DFT results

rev-vdW-DF2 gives TaVO5 (space group I4mm) (remark: doubtful: the gap is so narrow that the bands may be crossed or inverted) a theoretical band gap of 0.11 eV.

As measured, unstrained Sn (α (gray tin)) has a band gap of 0.0 eV. DFT-PBEsol predicts that tin (space group P63/mmc) (+1.6% biaxial strain in the (11-20) plane, other dimensions held) has a theoretical band gap of 0.00 eV.

DFT-r2SCAN predicts that ZnInGaTe4 (space group C2) (+1.5% biaxial strain in the (001) plane) has a theoretical band gap of 1.26 eV.

PBE0 predicts that GeHfO4 (space group Cmmm) (on the lattice of GeTiO4) has a theoretical band gap of 4.40 eV.

Experiment gives unstrained LaAlO3 (R-3c) a band gap of 5.6 eV (single crystal, optical measurement). PBE0 predicts that rhombohedral LAO (space group R-3c) (+2.25% uniaxial strain along [11-20]) has a theoretical band gap of 5.94 eV.

DFT-PBEsol predicts that ScInAlGaN4 (space group Imma) (+1.6% biaxial strain in the (010) plane) has a theoretical band gap of 1.73 eV.

DFT-PBE gives Ta4WVC6 (space group P3m1) a theoretical band gap of 0.00 eV.

HSE06@PBE gives AsPSe3 (space group C2/m) a theoretical band gap of 0.69 eV.